Task: estimate the DFT (PBE) result for MgCuO₂ in Cm.
Answer: net spin moment 0.25 μB/atom

Task: estimate the HSE06 hybrid DFT result for cubic GeTe in Fm-3m.
Answer: computed E_gap 0.55 eV
As measured, GeTe (amorphous) has an optical gap of 0.7 eV (298 K, Tauc gap).

Task: estimate the DFT (PBE) result for ordered Mg₀.₂₅Zn₀.₇₅Se in P3m1.
Answer: density ρ 4.555 g/cc, avg. NN distance rNN 2.496 Å, a 4.097 Å, lattice parameter c 13.45 Å and average nearest-neighbor distance at the 4-coordinate Se site 2.514 Å

Task: estimate the AM05 result for SbTe in P63/mmc (remark: doubtful: it includes the strain energy of another functional's geometry).
Answer: ΔE relative to P3̄m1 313.0 meV/atom

Task: estimate the GFN1-xTB (tight binding) result for C in Fd3̄m (at a pressure of 12 GPa).
Answer: volume 5.4 A^3/atom
Measurements on C (Fd-3m) at ambient pressure find a volume of 5.67 Å³/atom (303 K, diffraction).

Task: estimate the r²SCAN+SOC result for Ba₂ZrNbO₆ in P4/mmm (+2% uniaxial strain parallel to [100]).
Answer: D(E) averaged from about 0.2 eV below to about 0.2 eV above EF 0.236 states/eV per atom

Q: What does DFT-LDA give for VNbC₂ in R3̄m?
A: The D(E) averaged from about 0.2 eV below to about 0.2 eV above EF is 0.421 states/eV per atom and the mean Fermi speed is 5.012 10⁵ m/s.

Task: estimate the rSCAN result for cubic SrF₂ (remark: doubtful).
Answer: lowest zone-centre optic mode frequency (negative when imaginary) 227.8 1/cm

Q: What does DFT (PBEsol) give for NiSi₂ in Fm3̄m (+1.5% uniaxial strain parallel to [001])?
A: The D(E) averaged from about 0.2 eV below to about 0.2 eV above EF is 0.299 states/eV per atom, the mean Fermi speed is 6.625 10⁵ m/s, the E(ε) − E(0) is 0.573 meV/atom and the axial stress under uniaxial loading (tensile positive) is 1.234 GPa.

Q: What does PET-OMat-S (machine-learned potential) give for Ca₃Mg₃N₄ in P2/m?
A: The bulk modulus K is 74 GPa.

Task: estimate the MACE-MPA-0 (machine-learned potential) result for cubic perovskite SrZrO₃ (at a pressure of 4.5 GPa).
Answer: volume 14.4 A^3/atom
In experiments on SrZrO3 (Pnma) at ambient pressure, the volume is 13.79 Å³/atom (diffraction).

Task: estimate the LDA (VWN) result for LaMnCo in Imma (+1.5% isotropic strain within the (001) plane).
Answer: D(E) averaged from about 0.2 eV below to about 0.2 eV above EF 0.925 states/eV per atom, spin polarisation near the Fermi level -10.03 % and largest atomic spin magnetic moment 2.700 μ_B

Task: estimate the DFT (PBEsol) result for SnSi₄C₃Ge₂ in P3m1.
Answer: D(E) averaged from about 0.2 eV below to about 0.2 eV above EF 0.205 states/eV per atom

Task: estimate the DFT-LDA result for Ru (-1.2% isotropic strain within the (112̄0) plane).
Answer: volume 12.9 A^3/atom
In the lab, unstrained Ru (P63/mmc) shows a volume of 13.55 Å³/atom (diffraction).

Task: estimate the WC result for ZrTa₂NbN₄ in Cmmm (at a pressure of 3 GPa).
Answer: D(E) averaged from about 0.2 eV below to about 0.2 eV above EF 0.381 states/eV per atom

Task: estimate the DFT (PBEsol) result for InGa₃AlP₅ in R3m.
Answer: formation energy per atom -0.38 eV per atom

Q: What does DFT (PBE) give for KGdCr₂O₆ in P4/mmm (-4.5% isotropic strain within the (001) plane)?
A: The εzz (z normal to the (001) plane) is 4.987 %.

Task: estimate the DFT (PBEsol) result for GeZr₂O₆ in C222.
Answer: density ρ 2.914 g/cc, avg. NN distance rNN 1.836 Å, a 6.063 Å, b-axis length 10.10 Å, lattice parameter c 6.532 Å and average nearest-neighbor distance at the 4-coordinate Zr site 1.951 Å

Task: estimate the r2SCAN meta-GGA result for PbZnSSe in P3m1.
Answer: formation energy per atom -0.63 eV per atom

Q: What does DFT (PBE) give for VFe₆Co₅ in Cmmm ([100], [010] shear strain component = +6.75%) (remark: doubtful)?
A: The D(E) averaged from about 0.4 eV below to about 0.4 eV above EF is 0.797 states/eV per atom, the spin polarisation near the Fermi level is -43.91 %, the largest atomic spin magnetic moment is 2.789 μ_B, the E(ε) − E(0) is 20.19 meV/atom and the shear stress τ is 8.274 GPa.

Task: estimate the LDA+SOC result for AlF₃ in Pm3̄m (remark: doubtful: it includes the strain energy of another functional's geometry).
Answer: formation energy per atom -3.82 eV per atom
When AlF3 (R-3c) is measured, the formation enthalpy is -1504 kJ/mol, or -3.897 eV/atom (298 K).

Task: estimate the DFT (PBEsol) result for Mg₄SSeTe₂ in P4̄2m (+0.5% isotropic strain within the (001) plane).
Answer: E(ε) − E(0) 0.164 meV/atom and average of the two in-plane principal stresses (tension taken as positive) 0.183 GPa

Task: estimate the r2SCAN meta-GGA result for Hf₃SnO₈ in Amm2.
Answer: volume 11.1 A^3/atom

Q: What does DFT-LDA give for KO₃Cl phase II in R3m?
A: The Hill-averaged shear modulus GH is 16.48 GPa, the polycrystalline Young's modulus (Hill) is 41.35 GPa, the elastic stiffness constant C11 is 64.97 GPa, the elastic stiffness constant C12 is 19.69 GPa and the elastic stiffness constant C13 is 21.46 GPa.